Calculated properties

According to GGA-PBEsol, zinc-blende SiGe has a G_H of 57.49 GPa, a VRH Young's modulus of 139.5 GPa, an elastic stiffness constant C11 of 138.3 GPa, an elastic stiffness constant C12 of 52.41 GPa and an elastic stiffness constant C44 of 69.90 GPa. At the SevenNet-l3i5 (machine-learned potential) level, InB₄As₅ in R3m, #160 (remark: doubtful: it relaxed to a cell whose proportions differ from the given one's by over 8%) shows a G_H of 36.05 GPa, a VRH Young's modulus of 95.01 GPa, an elastic stiffness constant C11 of 152.1 GPa, an elastic stiffness constant C12 of 63.67 GPa, an elastic stiffness constant C13 of 54.51 GPa and an elastic stiffness constant C33 of 134.4 GPa. At the GFN1-xTB (tight binding) level, rock-salt AgCl in Fm-3m shows a G_H of 8.88 GPa, a VRH Young's modulus of 25.44 GPa, an elastic stiffness constant C11 of 105.2 GPa, an elastic stiffness constant C12 of 42.25 GPa and an elastic stiffness constant C44 of 2.36 GPa. As measured, it has a shear modulus of 8.1 GPa (rock salt, 300 K, Hill average of single-crystal constants, ultrasonic pulse), a Young's modulus of 20 GPa, a C11 of 58.6 GPa (295 K), a C12 of 36.2 GPa (NaCl type, single crystal, 298 K) and a C44 of 6.2 GPa (295 K). At the PET-OMAD-S (machine-learned potential) level, In₂AlP₂As in P3m1, #156 shows a G_H of 30.56 GPa, a VRH Young's modulus of 79.32 GPa, an elastic stiffness constant C11 of 111.9 GPa, an elastic stiffness constant C12 of 44.79 GPa, an elastic stiffness constant C13 of 37.25 GPa and an elastic stiffness constant C33 of 126.0 GPa. At the AM05 level, GeSi₃ in P4̄m2, #115 shows a G_H of 58.05 GPa, a VRH Young's modulus of 141.5 GPa, an elastic stiffness constant C11 of 168.8 GPa, an elastic stiffness constant C12 of 28.44 GPa and an elastic stiffness constant C13 of 54.64 GPa. At the MACE-MPA-0 (machine-learned potential) level, TaTiB₂ in R3̄m, #166 shows a G_H of 136.2 GPa, a VRH Young's modulus of 343.0 GPa, an elastic stiffness constant C11 of 408.6 GPa, an elastic stiffness constant C12 of 128.6 GPa, an elastic stiffness constant C13 of 174.7 GPa and an elastic stiffness constant C33 of 365.1 GPa. At the DFT-LDA level, zinc-blende InAs in F4̄3m, #216 shows a G_H of 28.11 GPa, a VRH Young's modulus of 72.85 GPa and a total energy per atom referenced to the wurtzite (B4) structure of -9.20 meV atom⁻¹. As measured, it has a shear modulus of 31.4 GPa (zincblende, isotropic polycrystal average) and a Young's modulus of 74 GPa. At the PET-OMAD-S+D3(BJ) (machine-learned potential) level, Ga₂AlP₃ in I4̄m2, #119 shows a G_H of 43.93 GPa, a VRH Young's modulus of 112.5 GPa, an elastic stiffness constant C11 of 153.5 GPa, an elastic stiffness constant C12 of 36.09 GPa, an elastic stiffness constant C13 of 65.82 GPa and an elastic stiffness constant C33 of 124.2 GPa. At the rigid-ion Morse (force field) level, Mg2Zn3O5 in I-4m2 shows a G_H of 34.59 GPa, a VRH Young's modulus of 95.79 GPa, an elastic stiffness constant C11 of 207.4 GPa, an elastic stiffness constant C12 of 78.47 GPa, an elastic stiffness constant C13 of 129.6 GPa and an elastic stiffness constant C33 of 156.5 GPa. At the PET-MAD-S 1.6 (machine-learned potential) level, SrHfMoO6 in F-43m shows a G_H of 75.32 GPa, a VRH Young's modulus of 199.3 GPa, an elastic stiffness constant C11 of 418.1 GPa, an elastic stiffness constant C12 of 72.73 GPa and an elastic stiffness constant C44 of 39.90 GPa. At the PET-OMAD-S+D3(BJ) (machine-learned potential) level, LiTaO₃ in P4/mbm, #127 shows a G_H of 102.8 GPa, a VRH Young's modulus of 254.6 GPa, an elastic stiffness constant C11 of 257.4 GPa, an elastic stiffness constant C12 of 126.0 GPa, an elastic stiffness constant C13 of 47.99 GPa and an elastic stiffness constant C33 of 536.9 GPa. Experiment gives LiTaO3 (R3c) a Young's modulus of 200 GPa (approximate value). Experiment gives LiTaO3 (trigonal, R3c) a shear modulus of 92.02 GPa (298 K, Hill average of measured adiabatic single-crystal elastic constants). According to GGA-PBEsol, double perovskite Sr₂CuTeO₆ has a G_H of 49.10 GPa, a VRH Young's modulus of 130.4 GPa, an elastic stiffness constant C11 of 237.1 GPa, an elastic stiffness constant C12 of 91.48 GPa, an elastic stiffness constant C13 of 94.72 GPa and an elastic stiffness constant C33 of 139.7 GPa. At the MACE-MPA-0 (machine-learned potential) level, InCu7O4 in C2/m shows a G_H of 8.02 GPa, a VRH Young's modulus of 23.13 GPa, a ν_H of 0.441, a longitudinal wave speed c_L in a polycrystal of 3.575 km/s, an isotropic aggregate V_S of 1.159 km/s and a Debye temperature Θ_D from the average sound velocity of 161.3 K. According to MACE-MPA-0 (machine-learned potential), YSc₂GaN₄ in R3̄m, #166 has a G_H of 97.48 GPa, a VRH Young's modulus of 247.6 GPa, an elastic stiffness constant C11 of 326.4 GPa, an elastic stiffness constant C12 of 117.2 GPa, an elastic stiffness constant C13 of 91.71 GPa and an elastic stiffness constant C33 of 362.3 GPa. According to GGA-PBE, Zn2NiO3 in P-3m1 (on the lattice of Mn2NiO3) has a G_H of 52.09 GPa, a VRH Young's modulus of 139.6 GPa, an elastic stiffness constant C11 of 227.1 GPa, an elastic stiffness constant C12 of 113.2 GPa, an elastic stiffness constant C13 of 99.39 GPa and an elastic stiffness constant C33 of 227.7 GPa. At the GFN1-xTB (tight binding) level, In₅AlP₆ in P4̄m2, #115 shows a G_H of 26.86 GPa, a VRH Young's modulus of 71.35 GPa, an elastic stiffness constant C11 of 110.9 GPa, an elastic stiffness constant C12 of 41.58 GPa, an elastic stiffness constant C13 of 57.15 GPa and an elastic stiffness constant C33 of 88.90 GPa. At the SevenNet-0 (machine-learned potential) level, MgNiO₂ in P3m1, #156 shows a G_H of 72.36 GPa, a VRH Young's modulus of 187.8 GPa, an elastic stiffness constant C11 of 258.6 GPa, an elastic stiffness constant C12 of 110.1 GPa, an elastic stiffness constant C13 of 101.9 GPa and an elastic stiffness constant C33 of 250.0 GPa. According to MACE-MPA-0+D3(BJ) (machine-learned potential), LaInTe₃ in P3m1, #156 has a G_H of 7.62 GPa, a VRH Young's modulus of 21.25 GPa, an elastic stiffness constant C11 of 41.26 GPa, an elastic stiffness constant C12 of 27.01 GPa, an elastic stiffness constant C13 of 30.28 GPa and an elastic stiffness constant C33 of 43.14 GPa. According to DFT-LDA, SnSi₂Ge₃ in I4̄m2, #119 has a G_H of 52.09 GPa, a VRH Young's modulus of 126.7 GPa, an elastic stiffness constant C11 of 152.0 GPa, an elastic stiffness constant C12 of 22.84 GPa and an elastic stiffness constant C13 of 48.33 GPa. According to MACE-MPA-0 (machine-learned potential), AlRuO₃ in Pm3̄m, #221 (remark: not the ground state) has a G_H of 82.67 GPa, a VRH Young's modulus of 215.8 GPa, an elastic stiffness constant C11 of 310.3 GPa, an elastic stiffness constant C12 of 121.9 GPa, an elastic stiffness constant C44 of 75.78 GPa and a ν_H of 0.305. At the GGA-PBEsol level, epsilon-FeSi in P2₁3, #198 shows a G_H of 149.4 GPa, a VRH Young's modulus of 371.2 GPa, an elastic stiffness constant C11 of 417.6 GPa, an elastic stiffness constant C12 of 151.8 GPa and an elastic stiffness constant C44 of 161.5 GPa. Experiment gives it a shear modulus of 116.5 GPa (ultrasonic interferometry with synchrotron X-rays), a Young's modulus of 310 GPa, a C11 of 316.7 GPa (single crystal, 300 K), a C12 of 112.9 GPa (single crystal, 292.8 K, ultrasonic pulse-echo) and a C44 of 125.2 GPa (single crystal, 300 K). According to SevenNet-0 (machine-learned potential), Fe₂RhNi₅ in Pmmm, #47 has a G_H of 56.74 GPa, a VRH Young's modulus of 153.6 GPa, a ν_H of 0.353, a longitudinal wave speed c_L in a polycrystal of 5.225 km/s, an isotropic aggregate V_S of 2.489 km/s and a Debye temperature Θ_D from the average sound velocity of 369.1 K. At the DFT-LDA level, Cd₂SeTe in R3m, #160 (in the Hg₂SeTe lattice) shows a G_H of 15.66 GPa, a VRH Young's modulus of 42.18 GPa, an elastic stiffness constant C11 of 70.76 GPa, an elastic stiffness constant C12 of 35.14 GPa, an elastic stiffness constant C13 of 31.16 GPa and an elastic stiffness constant C33 of 75.82 GPa. According to PET-OMat-S (machine-learned potential), TiTa₃Ru₄ in Cmmm, #65 has a G_H of 77.91 GPa and a VRH Young's modulus of 210.7 GPa. At the PET-OMat-S (machine-learned potential) level, Zn₆S₃SeTe₂ in P3m1, #156 shows a G_H of 26.39 GPa, a VRH Young's modulus of 68.09 GPa, an elastic stiffness constant C11 of 89.98 GPa, an elastic stiffness constant C12 of 38.06 GPa, an elastic stiffness constant C13 of 30.82 GPa and an elastic stiffness constant C33 of 107.7 GPa. According to r²SCAN, Cu2ZnGeTe4 in I-42m has a G_H of 26.05 GPa, a VRH Young's modulus of 67.32 GPa, an elastic stiffness constant C11 of 76.51 GPa, an elastic stiffness constant C12 of 42.07 GPa, an elastic stiffness constant C13 of 43.14 GPa and an elastic stiffness constant C33 of 76.05 GPa. At the PET-OMat-S (machine-learned potential) level, TaAs in P6₃/mmc, #194 shows a G_H of 100.5 GPa, a VRH Young's modulus of 250.9 GPa, an energy relative to the I41md phase of 111.4 meV atom⁻¹, a ν_H of 0.248, a longitudinal wave speed c_L in a polycrystal of 4.977 km/s and an isotropic aggregate V_S of 2.880 km/s. According to PET-OMat-S (machine-learned potential), anatase-type ZrO₂ in I4₁/amd, #141 has a G_H of 43.47 GPa, a VRH Young's modulus of 120.3 GPa, an energy difference ΔE vs. the rutile-type polymorph of -36.09 meV atom⁻¹, a ν_H of 0.384, a longitudinal wave speed c_L in a polycrystal of 7.018 km/s and an isotropic aggregate V_S of 3.050 km/s. Experimentally, ZrO2 (phase not stated) has a shear modulus of 95 GPa (ceramic, 298 K, dense, CaO-stabilised), a Young's modulus of 200 GPa (ceramic, in tension), a Poisson's ratio of 0.31 (ceramic, sintered), a longitudinal speed of sound of 7.02 km/s (ceramic, sample density 5.70 g/cm3) and a transverse speed of sound of 3660 m/s (ceramic, sample density 5.70 g/cm3). According to PET-OMAD-S (machine-learned potential), pyrite-type PtBi₂ has a G_H of 27.36 GPa, a VRH Young's modulus of 74.36 GPa, an elastic stiffness constant C11 of 125.4 GPa, an elastic stiffness constant C12 of 69.11 GPa, an elastic stiffness constant C44 of 26.84 GPa and a ν_H of 0.359. According to PET-OMat-S (machine-learned potential), MoMnAl in I4mm, #107 has a G_H of 102.9 GPa, a VRH Young's modulus of 262.0 GPa, an elastic stiffness constant C11 of 321.6 GPa, an elastic stiffness constant C12 of 136.7 GPa, an elastic stiffness constant C13 of 137.2 GPa and an elastic stiffness constant C33 of 273.2 GPa. At the PET-OMat-S (machine-learned potential) level, InAlAsSb in P3m1 shows a G_H of 25.89 GPa, a VRH Young's modulus of 65.95 GPa, an elastic stiffness constant C11 of 84.75 GPa, an elastic stiffness constant C12 of 34.60 GPa, an elastic stiffness constant C13 of 23.66 GPa and an elastic stiffness constant C33 of 103.7 GPa. At the MACE-MPA-0 (machine-learned potential) level, Fe3PtCo4 in P4/mmm shows a G_H of 78.02 GPa, a VRH Young's modulus of 207.4 GPa, an elastic stiffness constant C11 of 245.9 GPa, an elastic stiffness constant C12 of 194.7 GPa, an elastic stiffness constant C13 of 170.7 GPa and an elastic stiffness constant C33 of 255.8 GPa.